Calculated properties

| crystal | symmetry | case | functional | remark | result | experimental value |
|---|---|---|---|---|---|---|
| monoclinic Mo2WS3Te3 | Cm | atomically thin sheet, layer count 1 | HISS | doubtful | ionization energy 6.50 eV | - |
| rhombohedral IrF3(11-20) slab | R-3c | 9.9-Å-thick slab | DFT-PBEsol | - | calculated E_g (direct) 0.352 eV | - |
| orthorhombic NiYGe2(001) slab | Cmcm | 8.3-Å-thick slab | DFT (LDA) | - | DOS within ~0.2 eV of E_F 0.489 states/eV per atom | - |
| rhombohedral AlBi2LaO6 | R3 | point defect Sr_La, 1/4 substitution | DFT-r2SCAN | - | M_tot per cell 1 Bohr magnetons; maximum local spin moment 0.133 Bohr magnetons | - |
| trigonal BiSn3Cu2Au2 | P3m1 | neutral point defect C_i, 32-atom supercell | r2SCAN+rVV10 | - | DOS within ~0.4 eV of E_F 0.374 states/eV per atom | - |
| tetragonal Sn3AlAu2Ag10 | P4mm | middle pair | DFT-HSE06 | doubtful: it includes the strain energy of another functional's geometry | pair binding energy (negative = bound) 0.143 eV | - |
| monoclinic AgCsSiAs2 | C2/m | neutral point defect Vac_As, 30-site supercell, all Δμ = 0 relative to the elemental phases | DFT-HSE06 | doubtful: it includes the strain energy of another functional's geometry | formation energy E_f 2.43 eV | - |
| orthorhombic Al4Co2Ru3Ta | Amm2 | - | DFT-r2SCAN | - | DOS within ~0.4 eV of E_F 0.342 states/eV per atom; DOS spin polarization near E_F -3.51 %; maximum local spin moment 0.484 Bohr magnetons | - |
| TaMoSe3Te | Pmm2 | neutral Te vacancy, 24-atom cell | r2SCAN+rVV10 | doubtful: the cells may differ in a second way, such as a distortion that only some of them made, so their differences needn't come from the stated change | average nearest-neighbor outward relaxation at the defect site 0.104 Å; maximum change in position of a host atom 0.185 Å | - |
| orthorhombic CrHf2N3 | Immm | neutral point defect B_i, 30-atom supercell | DFT-r2SCAN | - | DOS within ~0.4 eV of E_F 0.334 states/eV per atom; DOS spin polarization near E_F 3.58 %; M_tot per cell 10.22 Bohr magnetons; maximum local spin moment 2.905 Bohr magnetons | - |
| monoclinic MgLiCsS2 | C2/m | - | HSE06+SOC | - | calculated largest energy gap near the Fermi level 4.243 eV; calculated E_gap (HOMO-LUMO) 4.243 eV | - |
| WCo7Rh | Imm2 | - | DFT-r2SCAN | - | mean separation ⟨d⟩ between cobalt and its 12 closest neighbors 2.541 Å | - |
| monoclinic Nb3Ti3C2As2 | Cm | - | PBEsol+DMFT | - | largest local d moment surviving at long times in the paramagnet 0.087 Bohr magnetons; maximum short-time (τ = 0) d-shell moment 1.712 Bohr magnetons; mass enhancement factor 1.118 | - |
| NiAu3 | P4/mmm | - | DFT-PBEsol | - | average volume per atom 15.3 A^3/atom | - |
| tetragonal CoLaGe3 | I4mm | point defect Sn_Ge (5-fold site), 1/15 substitution | MACE-MPA-0 (machine-learned potential) | - | substitution energy 0.65 eV | - |
| trigonal Bi2Sb4SeTe8 | P3m1 | neutral point defect Sb_Te (site 3 of 8), 45-atom supercell | HSE06+D3(BJ) | - | calculated largest energy gap near the Fermi level 0.390 eV; calculated E_gap (HOMO-LUMO) 0.000 eV | - |
| tetragonal Al2CuAgTe4 | I-4 | point defect S_Te, 1/16 substitution | DFT-r2SCAN | - | substitution energy -0.70 eV | - |
| hexagonal Ti2CSb | P6_3/mmc | - | DFT-HSE06 | - | DOS within ~0.2 eV of E_F 0.553 states/eV per atom | - |
| tetragonal Zr4Mg5(101) slab | I4/mmm | 7.6-Å-thick slab | WC | doubtful: it includes the strain energy of another functional's geometry | surface energy per unit area 1.55 J/m2 | - |
| hexagonal HfBe2 | P6/mmm | - | DFT-HSE06 | - | calculated E_gap 0.00 eV | - |
| orthorhombic In3CuAu12 | Amm2 | neutral point defect Vac_In (site 2 of 2), 32-atom supercell | DFT-r2SCAN | - | average nearest-neighbor outward relaxation at the defect site -0.061 Å; maximum change in position of a host atom 0.119 Å | - |
| AuK2Cs3As2 | - | (11-20) surface slab, thickness ≈ 9 Å, indices referred to the ordered cell, In substituted for the outermost Au | DFT-PBEsol | - | mean distance to the closest neighbouring atom 3.187 Å; thickness between the outermost atoms 8.423 Å; nearest-neighbour distance from a substitution site to the rest of the slab 2.801 Å | - |
| trigonal PuH3 | P-3m1 | point defect Hf_Pu, 1/12 substitution | DFT-PBEsol | - | substitution energy -0.28 eV | - |
| Y3Ni6Al2 | Im-3m | Zn substituting for Al, 1 in 8 | DFT-r2SCAN | - | DOS within ~0.4 eV of E_F 0.586 states/eV per atom | - |
| monoclinic InSc6YN8 | C2/m | neutral point defect Vac_N (next to 5 Sc and 1 Y), 32-site supercell, all Δμ = 0 relative to the elemental phases | DFT-HSE06 | doubtful: it includes the strain energy of another functional's geometry | formation energy E_f 3.86 eV | - |
| orthorhombic InSc2N(001) slab | Cmcm | 11.2-Å-thick slab | BLYP | doubtful: it includes the strain energy of another functional's geometry | surface energy per unit area 0.62 J/m2 | - |
| CoIr3Pt4Si4 | I-42m | - | SevenNet-l3i5 (machine-learned potential) | - | isotropic shear modulus μ (Hill approximation) 32.07 GPa; VRH Young's modulus 91.76 GPa; highest Γ-point phonon frequency of the simulation cell 448.0 cm^-1; alloy formation enthalpy from the P4/nmm parent compounds CoPtSi and IrPtSi -7.654 meV atom⁻¹; Poisson's ratio ν_H in the Hill approximation 0.431 | - |
| α-Mg2C3(001) slab | - | 7.4-Å-thick slab | DFT-r2SCAN | - | ionization energy 3.84 eV | - |
| tetragonal MnGe2 | I4/mcm | - | DFT-r2SCAN | - | DOS within ~0.2 eV of E_F 0.428 states/eV per atom; DOS spin polarization near E_F -16.25 %; maximum local spin moment 2.513 Bohr magnetons | - |
| tetragonal Al6Cu3Ni2Pt | P4mm | point defect Co_Ni (site 1 of 2), 1/8 substitution | r2SCAN+rVV10 | - | substitution energy 0.38 eV | - |
| hexagonal SnNi3(10-10) slab | - | 9.1-Å-thick slab | vdW-DF3-opt2 | - | calculated E_gap 0.00 eV | bulk SnNi3 (P63/mmc): band gap 0 eV (metallic, no gap) |
| rhombohedral Co2Ru5(11-20) slab | R-3m | 6.6-Å-thick slab | DFT-r2SCAN | - | DOS within ~0.2 eV of E_F 1.106 states/eV per atom; DOS spin polarization near E_F -12.75 %; maximum local spin moment 1.989 Bohr magnetons | - |